DFT results

Rh3VTi2As3 [I-4m2] / GGA-PBE / volume: 16.9 A^3/atom
Zn2Rb2O3 [C2/m] / r²SCAN / net spin moment: 0.00 Bohr magnetons per atom
TiKF4 [Cmcm] / r2SCAN+U / volume: 15.8 A^3/atom
CdYCsSe3 [Cmcm] / HSE / calculated direct band gap: 3.10 eV; vs experiment: optical gap 2.54 eV (for light along the 11.1 Å axis, at an unstated temperature, by optical absorption, on a single crystal)
BiAu6NaCs2 [Fm-3m] / r²SCAN / density: 8.38 g/cc / E_coh per atom: 2.44 eV atom⁻¹ / DOS(EF): 0.15 per eV per atom
TiTcO4 [P-421m] / r²SCAN / net spin moment: 0.00 Bohr magnetons per atom
Zr6SiSb2 [P-62m] / GGA-PBE / volume: 21.8 A^3/atom
Au2SrO2 [I41/amd] / HSE / calculated direct band gap: 2.22 eV
FeKI4 [P4/nbm] / r2SCAN+rVV10 / formation enthalpy: -0.76 eV atom⁻¹
Ba3La2Al2O11 [I4/mmm] / r²SCAN / volume: 13.9 A^3/atom
RuNiYSi2 [I-4m2] / r²SCAN / net spin moment: 0.00 Bohr magnetons per atom
TaFeMn2O6 [R3] / r²SCAN / density: 6.65 g/cc / signed distance to the hull of all other phases (positive above): 25 meV atom⁻¹ / E_coh per atom: 5.90 eV atom⁻¹
AuLuS2 [R-3m] / an optimally tuned hybrid (PBE-based) / SR exact-exchange weight from optimal tuning: 35.6 % / position variance ⟨r²⟩ − ⟨r⟩² of the tuning Wannier function: 1.15 Å²
NaGaH4 (sodium tetrahydrogallate) [Cmcm] / r²SCAN / bulk modulus B0: 12 GPa
Fe4SrBaO8 [P31m] / r²SCAN / volume: 14.7 A^3/atom; vs experiment: Fe4SrBaO8 (P-31m): volume 14.62 Å³/atom (diffraction)
Ni2RbO4 [P21/m] / r²SCAN / net spin moment: 0.14 Bohr magnetons per atom
EuMoN2 [P63/mmc] / GGA-PBE / density: 9.39 g/cc / signed distance to the hull of all other phases (positive above): 63 meV atom⁻¹ / E_coh per atom: 5.46 eV atom⁻¹ / DOS(EF): 0.22 per eV per atom
SrCrB2O6 [P-1] / r2SCAN+U / density: 3.89 g/cc / signed distance to the hull of all other phases (positive above): 83 meV atom⁻¹
Nb2Ra3O8 [R-3m] / r2SCAN+rVV10 / net spin moment: 0.00 Bohr magnetons per atom
SnLa2S5 [Pbam] / r²SCAN / volume: 22.8 A^3/atom
VRb2Br4F2 [I4/mmm] / r2SCAN+U+rVV10 / formation enthalpy: -1.99 eV atom⁻¹
La2C2Te [C2/m] / r²SCAN / C p partial density of states at the Fermi level: 0.097 per eV per atom of any kind
NiAs-type magnesium sulphide / r²SCAN / volume: 18.4 A^3/atom; vs experiment: MgS (Fm-3m): volume 17.61 Å³/atom (diffraction)
Sn2CaF6 [Pmn21] / GGA-PBE / volume: 25.2 A^3/atom; vs experiment: Sn2CaF6 (P-1): volume 16.73 Å³/atom (diffraction)